First-principles data

tantalum niobium tungsten oxide TaNb2WO8 in P-1
functional: PET-OMAD-S (machine-learned potential)
polycrystalline shear modulus in the Voigt-Reuss-Hill approximation: 104.5 GPa
VRH-averaged elastic modulus E: 276.2 GPa
maximum zone-centre vibrational frequency of the computational cell: 704.9 cm^-1

vanadium cobalt silicide VCoSi in Pnma, (010) facet, thickness t = 3.5 Å
functional: PBEsol
surface energy σ: 2.80 J m-2

CdO, (110) film, about 14 Å thick, with Mg for the outermost Cd
functional: PBE
ionization potential: 5.08 eV

Al4GaP3Sb2(11-20) slab in R3m, thickness t = 8.1 Å
functional: PBEsol
avg. NN distance rNN: 2.434 Å
distance between the top and bottom atomic planes of the slab: 7.376 Å
min. internuclear distance: 2.324 Å

L12 FeNi3
functional: PBEsol
average volume per atom: 10.6 Å³ per atom
experiment: volume 11.14 Å³/atom (diffraction)

iron nickel telluride FeNiTe2 in P-3m1, (11-20) facet, thickness t = 7.8 Å
functional: PBEsol
remark: doubtful
work function φ: 4.34 eV

alpha-cristobalite SiO2 in P41212
functional: PBE
average volume per atom: 15.2 Å³ per atom
experiment: volume 14.11 Å³/atom (10 K, diffraction)

Ga3In3Se4Te2 in Cm
functional: LDA
remark: doubtful: it includes the strain energy of another functional's geometry
formation energy per atom: -0.45 eV atom⁻¹